How well do first-principles methods describe La2Ag2Ti3O10 (I4/mmm)?

Lattice constant a: calculated: DFT-LDA 3.795 Å | lab: 3.825 Å (diffraction)
Volume: calculated: GGA-PBE 12.81 Å³/atom; r²SCAN 12.48 Å³/atom; DFT-LDA 11.8 Å³/atom; MACE-MPA-0+D3(BJ) (machine-learned potential) 12.54 Å³/atom; PET-OMat-S (machine-learned potential) 12.86 Å³/atom | lab: 12.43 Å³/atom (diffraction)
Lattice constant c: calculated: DFT-LDA 27.84 Å | lab: 28.884 Å (diffraction)